Q: What does r2SCAN+U give for NbO$_{4}$Ti [I4$_{1}$md, #109]?
A: The formation energy is -3.11 eV per atom.

Task: estimate the r2SCAN result for BiInNi$_{2}$Th$_{2}$ [R3m, #160].
Answer: bulk modulus 96 GPa

Task: estimate the r2SCAN+U result for β-MgMoO4 [C2/m].
Answer: net magnetic moment 0.00 μB per atom

Q: What does HSE06 give for AlAsCdSe [R3m, #160]?
A: The formation energy is -0.67 eV per atom.

Q: What does phonons at Γ and the response to a field (r2SCAN+rVV10) give for AuGaTe$_{4}$Zn$_{2}$ [I$\bar{4}$2m, #121] (temperature: 900, bands: hse06, carriers: electrons, doping: 19)?
A: The static permittivity, as AMSET was given it is 13.0 and the polar phonon's effective energy is 22 meV.

Q: What does r2SCAN give for Nb$_{6}$Zr (70$\bar{7}$1) [R$\bar{3}$, #148]?
A: The surface energy is 2.29 J/m².

Task: estimate the r2SCAN+U result for CrFe$_{2}$LiO$_{8}$V$_{2}$ [P4$_{3}$2$_{1}$2, #96].
Answer: formation energy -2.22 eV per atom

Task: estimate the Eliashberg theory (on r2SCAN's linear response, with PBEsol's spin-orbit correction) result for In$_{2}$SnTe$_{3}$ [Immm, #71] (spin-orbit: if heavy).
Answer: coherence length without defects in r2SCAN, with any correction for spin-orbit coupling 78 nm, spread of the superconducting gap over the Fermi surface in r2SCAN, with any correction for spin-orbit coupling 18 % and product of λ and the phonons' mean square energy in r2SCAN, with any correction for spin-orbit coupling 82 meV²

Task: estimate the r2SCAN+rVV10 result for BiSn [Fm$\bar{3}$m, #225].
Answer: net magnetic moment 0.00 μB per atom

Q: What does r2SCAN give for GdO$_{6}$SbSi [P312, #149]?
A: The volume is 11.8 Å³ per atom.

Task: estimate the HSE06 result for Ir$_{2}$O$_{6}$PbSn [P6$_{3}$/m, #176].
Answer: volume 15.1 Å³ per atom

Task: estimate the G₀W₀@r2SCAN, with spin-orbit coupling where it matters, averaged at 300 K, over all directions result for HfSe$_{6}$Zr$_{2}$ [P$\bar{3}$1m, #162] (start: r²SCAN, carriers: electrons).
Answer: mean electron mass by G0W0 0.58 mₑ

Q: What does r2SCANh give for Cs$_{3}$Ge$_{3}$Hf$_{2}$LuO$_{16}$Te [Cm, #8]?
A: The calculated band gap is 4.98 eV.

Q: What does r2SCAN give for Mo$_{4}$N$_{8}$Zn$_{2}$Zr [P2/c, #13]?
A: The bulk modulus is 269 GPa.

Task: estimate the Boltzmann equation in PET-MAD, on a structure that the potential relaxed and DFT didn't, with Tl's mass set to 87.6 result for Hf$_{4}$LaO$_{12}$Sr$_{2}$Tl [Pm, #6] (temperature: 300, mass of: Tl, mass: 87.6).
Answer: share of the lattice thermal conductivity that is tunnelling between modes at 300 K by the Boltzmann equation in a learned potential, with one element's mass changed 25.53 %, share of the heat-carrying phonons' scattering that is by four-phonon collisions at 300 K by the Boltzmann equation in a learned potential, with one element's mass changed 5.6 %, free path beyond which half of the heat is carried at 300 K by the Boltzmann equation in a learned potential, with one element's mass changed 6.6 nm, lattice thermal conductivity along a at 300 K by the Boltzmann equation in a learned potential, with one element's mass changed 2.72 W/(m K), lattice thermal conductivity along b at 300 K by the Boltzmann equation in a learned potential, with one element's mass changed 2.43 W/(m K) and lattice thermal conductivity along c at 300 K by the Boltzmann equation in a learned potential, with one element's mass changed 2.62 W/(m K)

Task: estimate the r2SCAN result for C$_{2}$MoSc [P6$_{3}$/mmc, #194].
Answer: shear modulus 95 GPa and Young's modulus 252 GPa

Q: What does phonons alone in r2SCAN, at 300 K give for Ge$_{3}$Ti$_{5}$ [P6$_{3}$/mcm, #193]?
A: The mean free path of electrons at 300 K in r2SCAN, with any correction for spin-orbit coupling is 4.4 nm and the phonon-limited resistivity at 300 K in r2SCAN, with any correction for spin-orbit coupling is 56.16 μΩ cm.

Task: estimate the r2SCAN result for Sc2InS4 [Fd-3m].
Answer: ratio of the second-greatest to the greatest of the three principal plasma energies 1, share of sunlight that a flat surface absorbs 76 %, transmittance of daylight through a film 10 nm thick 86 %, plasmonic quality −ε1/ε2 at 633 nm 0.00, reflectance at 633 nm 14 % and contrast of the reflectance between polarisations at 633 nm 0 points

Task: estimate the r2SCAN+DMFT at 600 K with no U on the anions and a fixed double counting result for Fe$_{9}$Ga$_{2}$Ge$_{3}$Te$_{8}$ [P$\bar{6}$m2, #187] (double counting: fixed, bands: r2scan, kelvin: 600, wavelength: 5000).
Answer: paramagnet's gap in DMFT's optics 0.0 eV, reflectance at 5000 nm by DMFT 71 %, absorption coefficient at 5000 nm by DMFT 16.4 per μm, weight of the conductivity under 0.5 eV by DMFT, as a share of the bands' 69 %, solar absorptance of a flat surface by DMFT 58 % and daylight transmittance of a metal's 10 nm film by DMFT 41 %

In experiments on MnAlGe (P4/nmm), the volume is 15.15 Å³/atom (diffraction).
Q: What does r2SCAN give for Cu2Sb-type MnAlGe [P4/nmm]?
A: The volume is 14.8 Å³ per atom.

Q: What does r2SCAN give for Hf$_{2}$Pt$_{6}$Ta [P4/mmm, #123]?
A: The formation energy is -1.01 eV per atom.

Task: estimate the r2SCAN with the coupling to phonons result for SrSi2 [P-3m1] (spin-orbit: if heavy).
Answer: Sommerfeld coefficient γ in r2SCAN, with any correction for spin-orbit coupling 1.47 mJ/(mol K²)

Q: What does HSEsol give for In$_{2}$NP [I$\bar{4}$2d, #122]?
A: The formation energy is -0.08 eV per atom.

Task: estimate the r2SCAN result for BiF$_{4}$Rb (2 1 0) [Pnma, #62].
Answer: surface energy 0.35 J/m²

Task: estimate the r2SCAN result for La4Tl3 [I4/mmm].
Answer: width of the hyperbolic range of photon energy 0.00 eV, chroma C* 5, lightness L* 82, redness a* 1, yellowness b* 5 and least plasma energy over polarisations 1.91 eV

Task: estimate the r2SCAN result for La$_{2}$O$_{9}$Se$_{3}$ [P$\bar{1}$, #2].
Answer: shear modulus 26 GPa and Young's modulus 66 GPa

Task: estimate the r2SCAN result for the (0001) surface of CaZr2Ge2O6(BO3)2 [R-3].
Answer: surface energy 0.98 J/m²

In experiments on La2O2S (P-3m1), the density is 5.77 g/cm³.
Q: What does r2SCAN give for La2O2S [Amm2]?
A: The density is 5.40 g/cm³ and the cohesive energy is 6.69 eV/atom.

Q: What does HSE06 give for O$_{9}$P$_{2}$Sn$_{2}$ [Pnma, #62]?
A: The calculated band gap is 4.46 eV.

Task: estimate the r2SCAN+rVV10 result for Ag$_{2}$GeHgS$_{2}$Te$_{2}$ [C2, #5].
Answer: density 6.34 g/cm³, energy above competing phases 47 meV/atom and cohesive energy 2.96 eV/atom

Task: estimate the HSE06 result for ordered Cd$_{0.75}$Zn$_{0.25}$Ge$_{0.5}$Si$_{0.5}$As$_{2}$ [P$\bar{4}$, #81].
Answer: calculated band gap 1.05 eV

Q: What does r2SCAN give for GaO (1 1 1) [Aea2, #41] (remark: may be polar)?
A: The surface energy is 1.31 J/m².